Simulation summary

| Formula | Space group | Case | Method | Remark | Result | expt. |
|---|---|---|---|---|---|---|
| lead fluoride | - | (001) slab, thickness of about 8 Å, with substitution of the outermost Pb by Sr | LDA | - | E_vac − E_VBM 6.61 eV | - |
| W₂MoSi₆ | No. 21 | - | r²SCAN+D3(BJ)-ATM | - | formation energy from the elements -0.36 eV per atom | - |
| CrMn₂O₆ | No. 64 | two-dimensional structure, 1 layer thick | LDA+U | - | electron affinity χ 7.73 eV | - |
| MgZnSe2 | P63mc | (10-10) surface, 7.2 Å film | PBE | - | surface energy 0.38 J/m² | - |
| Zn3SSeTe | Cm | (010) surface, 8.2 Å film | PBE+D3(BJ) | doubtful: it includes the strain energy of another functional's geometry | surface energy 0.49 J/m² | - |
| MgSiO3 | C2/m | - | HSE06@PBE | - | calculated widest DOS gap near the Fermi level EF 6.705 eV; calculated energy gap between occupied and unoccupied states 6.705 eV | MgSiO3 (enstatite, Pbca): band gap 8.8 eV (300 K, normal-incidence specular reflectance) |
| ordered InP₀.₁₂₅As₀.₈₇₅ | No. 121 | neutral vacancy on the indium sublattice (next to 3 As and 1 P), 32-atom supercell, elemental reference states | SevenNet-l3i5 (machine-learned potential) | - | defect formation energy 1.89 eV | - |
| ordered Sn₀.₅Ge₀.₅O₂ (0 1 0) | No. 14 | thickness t = 9.4 Å | HSE06@PBE | - | electron affinity χ 6.32 eV | - |
| Si5C4Ge | Cm | neutral C vacancy (site 4 of 4), 30-atom cell | r2SCAN | - | mean outward NN displacement Δr around the defect -0.215 angstrom; maximum host-atom displacement Δr_max 1.328 angstrom | - |
| thallium (11-20) | No. 194 | thickness t = 6.9 Å | WC | doubtful | near-Fermi-level density of states (DOS, window half-width ≈ 0.2 eV) 0.429 states/eV per atom | - |
| L21 ScAu₂In | - | - | PET-MAD-S 1.6 (machine-learned potential) | - | formation energy from the elements -0.68 eV per atom | - |
| Ga₃Al₂As₄P | No. 8 | - | PBE+D3(BJ) | - | conduction-band effective mass 0.08 m0 | - |
| Ga₆AlInN₈ | No. 8 | - | HSEsol | - | calculated band gap 2.69 eV | - |
| Zn3S2Se | P3m1 | - | PET-OMAD-S (machine-learned potential) | - | formation energy from the elements -0.77 eV per atom | - |
| rock-salt TiN | Fm-3m | (110) surface, 10.5 Å film | PBEsol | - | WF 3.00 eV | TiN (Fm-3m): work function 3.74 eV |
| Mo₂SSeTe₂ | No. 156 | antimony replacing molybdenum (next to 6 Te), 1/8 substitution | rev-vdW-DF2 | - | substitution energy 3.06 eV | - |
| Cd₃Se₂Te | No. 156 | bismuth replacing tellurium, 1/4 substitution | HSE06 | doubtful | total magnetic moment per cell 0.015 μB; largest single-site spin moment (m_max) 0.005 μB | - |
| Hf₅NbN₆ (1 0 0) | No. 12 | thickness t = 4.7 Å | PBE | doubtful: it includes the strain energy of another functional's geometry | surface energy 2.78 J/m² | - |
| AlInO3 | R3c | (11-20) surface, 10.4 Å film | PBE | - | E_vac − E_VBM 6.59 eV | - |
| NiAs₂O₆ (11-20) | No. 162 | thickness t = 7.3 Å | PBE | - | largest single-site spin moment (m_max) 1.599 μB | - |
| Sn₄S₄Te₃Se | - | two-dimensional structure | PBEsol | - | average nearest-neighbor distance ⟨dNN⟩ 2.688 angstrom; out-of-plane distance between the outermost atoms 3.333 angstrom; cell parameter a 7.576 angstrom; avg. distance from Se to its 3 NNs 2.691 angstrom; avg. distance from Te to its 3 NNs 2.905 angstrom | - |
| Pt₃S₂Se₄ | No. 12 | neutral vacancy on the platinum sublattice (next to 1 S and 5 Se), 27-atom supercell, elemental reference states | rev-vdW-DF2 | doubtful: the cell, or its vacuum, may be too small for this result | defect formation energy 2.22 eV | - |
| KLiMnO₂ | No. 12 | neutral vacancy on the oxygen sublattice (5-fold site), 30-atom host supercell | r2SCAN | doubtful | total magnetic moment per cell 30 μB | - |
| CaMgZn₄As₄ | No. 10 | lutetium replacing calcium, 1/4 substitution | PBEsol | - | cell parameter a 6.711 angstrom; lattice constant b 4.074 angstrom; lattice parameter c 7.114 angstrom; ⟨dNN⟩ (dopant site, 6-fold coordination) 2.873 angstrom; relative change in mean atomic volume -0.530 % | - |
| TlGaSeS | No. 69 | - | PBEsol | - | volume per atom 24.1 Å³ per atom | - |
| cubic barium zirconate | - | aluminum replacing zirconium, 1/8 substitution | PBEsol | - | calculated widest DOS gap near the Fermi level EF 3.198 eV; calculated energy gap between occupied and unoccupied states 0.000 eV | undoped BaZrO3 (Pm-3m): band gap 5.1 eV (powder, UV-vis diffuse reflectance) |
| zircon-type calcium chromate (1 1 0) | - | thickness t = 10.4 Å | WC | doubtful | surface energy 0.51 J/m² | - |
| TiVSi₄ (0 1 0) | No. 38 | thickness t = 7.0 Å | PBE | - | surface energy 1.76 J/m² | - |
| FeAlF₅ (1 0 0) | No. 71 | thickness t = 5.4 Å | RPBE | - | electron affinity χ 3.80 eV | - |
| ZnCl2 | P42/nmc | - | HSE06@PBE | - | calculated direct gap Eg,dir 5.242 eV | - |
| TaTi₃Si₄ | No. 47 | - | LAK | - | near-Fermi-level density of states (DOS, window half-width ≈ 0.4 eV) 0.508 states/eV per atom | - |
| Hg₂Zn₃S₄Se (0 1 0) | No. 44 | thickness t = 5.9 Å | PET-MAD-S 1.6 (machine-learned potential) | - | surface energy 0.42 J/m² | - |